DFT results

Q: What does HISS give for MgCd4Hg3Se8 (P3m1) (on the lattice of MgCd4Hg3S8)?
A: The computed energy band gap is 1.34 eV.

Task: estimate the rVV10 result for HfTiSe$_{2}$Te$_{2}$ (P$\bar{3}$m1) (+1.5% [11$\bar{2}$0] uniaxial strain).
Answer: softest optical mode frequency at q = 0 (negative if unstable) 26.34 cm-1

Task: estimate the DFT (r2SCAN) result for ordered GaP$_{0.6}$Sb$_{0.4}$ (Imm2).
Answer: softest optical mode frequency at q = 0 (negative if unstable) 54.27 cm-1, direction-averaged lattice contribution to the thermal conductivity at 300 K 20.08 W/(m K) and isotopically pure lattice thermal conductivity κ$_{pure}$ at 300 K, averaged over x, y and z 20.66 W/(m K)

Task: estimate the BEEF-vdW result for GaSF (R3m) (at 8 GPa) (remark: without LO-TO splitting).
Answer: highest phonon wavenumber at q = 0 (without LO–TO splitting) 614 cm-1

Task: estimate the hybrid DFT (HSE06) result for Rb4Se3S (P3m1).
Answer: softest optical mode frequency at q = 0 (negative if unstable) 35.28 cm-1

Task: estimate the PET-OMat-S (machine-learned potential) result for Cu$_{2}$HgO$_{4}$ (copper mercury oxide) (I4$_{1}$/amd).
Answer: atomic volume 13.3 Å³/atom

As measured, unstrained DyIrSi3 (I4mm) has an ordered moment of 8.7 μB (for Dy, average moment, incommensurate modulated structure, 161Dy Mossbauer).
Q: What does MVS give for DyIrSi$_{3}$ (dysprosium iridium silicide) (I4mm) (uniaxial ε_[100] = +2%, ε$_{⊥}$ = 0) (remark: doubtful: the cells may be in different spin or electronic states, so their differences needn't come from the stated change)?
A: The density of electronic states g(E) within roughly 0.2 eV on either side of the Fermi level is 0.726 states/eV per atom, the spin polarization near the Fermi level is -69.05 % and the highest spin magnetic moment among all atomic sites is 4.836 Bohr magnetons.

Q: What does MACE-MPA-0 (machine-learned potential) give for PbTa$_{2}$O$_{6}$ (lead tantalum oxide) (P4/mmm)?
A: The elastic stiffness constant C$_{44}$ is 59.71 GPa, the VRH Poisson's ratio is 0.312, the aggregate compressional wave velocity V$_{P}$ is 5.960 km s⁻¹, the polycrystalline transverse sound velocity is 3.117 km s⁻¹ and the Θ$_{D}$ (elastic) is 427.7 K.

Task: estimate the DFT (LDA) result for trigonal Li3CeBi2 (P-3m1, #164) ((10-10) biaxial strain, ε = -1.5%).
Answer: computed energy band gap 0.00 eV

Task: estimate the SG4 result for Ga$_{3}$AlN$_{3}$Sb (P3m1).
Answer: atomic volume 14.6 Å³/atom

Task: estimate the vdW-DF-cx result for CoPtSi$_{2}$ (cobalt platinum silicide) (Pmn2$_{1}$).
Answer: density of electronic states g(E) within roughly 0.2 eV on either side of the Fermi level 0.221 states/eV per atom

Q: What does DFT (r2SCAN) give for WZnAl$_{2}$ intermetallic (I$\bar{4}$m2) (+1% biaxial strain parallel to (001))?
A: The out-of-plane strain normal to (001) is -0.478 %.

Q: What does DFT (r2SCAN) give for Ba2Cu3Ga (Pmm2)?
A: The formation energy per atom is -0.09 eV per atom.

Q: What does DFT (PBEsol) give for In$_{3}$Ga$_{2}$P$_{2}$Sb$_{3}$ (R3m) (+1% [0001] uniaxial strain)?
A: The atomic volume is 28.7 Å³/atom.

Task: estimate the PET-OMAD-S (machine-learned potential) result for Ni2CuIn (P4/mmm).
Answer: B$_{0}$ 156 GPa

Q: What does SevenNet-l3i5 (machine-learned potential) give for Cd$_{3}$SeC$_{3}$ (P$\bar{6}$m2)?
A: The softest optical mode frequency at q = 0 (negative if unstable) is -137.8 cm-1.

Task: estimate the SG4 result for TiTaCu$_{2}$ intermetallic (P2/m).
Answer: density of electronic states g(E) within roughly 0.2 eV on either side of the Fermi level 0.765 states/eV per atom and Fermi-surface average of v$_{F}$ 3.951 10⁵ m/s

Q: What does rev-vdW-DF2 give for Ga$_{5}$NP$_{4}$ (R3m)?
A: The atomic volume is 19.0 Å³/atom.

Q: What does hybrid DFT (HSE06) give for VMo$_{3}$Ru$_{4}$ intermetallic (P$\bar{6}$m2) (remark: doubtful)?
A: The G$_{VRH}$ is 113.9 GPa, the Young's modulus E in the Hill approximation is 303.0 GPa, the elastic stiffness constant C$_{11}$ is 456.3 GPa, the elastic stiffness constant C$_{12}$ is 252.1 GPa, the elastic stiffness constant C$_{13}$ is 172.8 GPa and the elastic stiffness constant C$_{33}$ is 567.4 GPa.

Q: What does SevenNet-0 (machine-learned potential) give for La$_{2}$CoCuC (lanthanum cobalt copper carbide) (P4/mmm)?
A: The atomic volume is 20.6 Å³/atom.

Task: estimate the LC-ωPBE result for KNaCaSn intermetallic (F$\bar{4}$3m).
Answer: computed minimum direct energy gap 5.523 eV

When CO2 (Pa-3) is measured, the volume is 14.82 Å³/atom (150 K, diffraction).
Task: estimate the HSE06+D3 result for CO$_{2}$ (P4$_{2}$/mnm) (remark: doubtful: two programs disagree under rVV10).
Answer: atomic volume 15.1 Å³/atom

Q: What does hybrid DFT (HSE06) give for TaMoVCrC$_{2}$ (P4mm) (-2% [110] uniaxial strain) (remark: without LO-TO splitting)?
A: The highest phonon wavenumber at q = 0 (without LO–TO splitting) is 721 cm-1.

Q: What does MACE-MPA-0 (machine-learned potential) give for NaCaCdInBr$_{6}$ (R3)?
A: The atomic volume is 33.4 Å³/atom.

Q: What does DFT (PBEsol) give for YAgS$_{2}$ (yttrium silver sulfide) (P$\bar{4}$2$_{1}$m) (remark: doubtful)?
A: The direction-averaged optical dielectric constant is 8.257 and the n$_{∞}$ (orientational average) is 2.873.

Q: What does optB88-vdW give for B2 NiAl (-1% [110] uniaxial strain) (remark: without LO-TO splitting)?
A: The highest phonon wavenumber at q = 0 (without LO–TO splitting) is 292 cm-1.

Task: estimate the PET-OMat-S (machine-learned potential) result for Sn$_{5}$SSe$_{2}$Te$_{2}$ (R$\bar{3}$m) (remark: without LO-TO splitting).
Answer: highest phonon wavenumber at q = 0 (without LO–TO splitting) 191 cm-1

Task: estimate the N12 result for Ca$_{3}$Se$_{2}$Te (P$\bar{3}$m1).
Answer: static dielectric constant 13.6

Q: What does DFT (r2SCAN) give for Sr6Sb2AsBr3 (C2/m)?
A: The static dielectric constant is 12.8.

Q: What does DFT (r2SCAN) give for Ta5C2Ge2Sn (R3m)?
A: The computed energy band gap is 0.00 eV.

Task: estimate the PBEsol+D3 result for Zn$_{3}$SSe$_{2}$ (I$\bar{4}$m2).
Answer: atomic volume 20.6 Å³/atom

Q: What does DFT (r2SCAN) give for Ba$_{2}$GaSi$_{5}$In$_{2}$ (Amm2)?
A: The density of electronic states g(E) within roughly 0.4 eV on either side of the Fermi level is 0.295 states/eV per atom.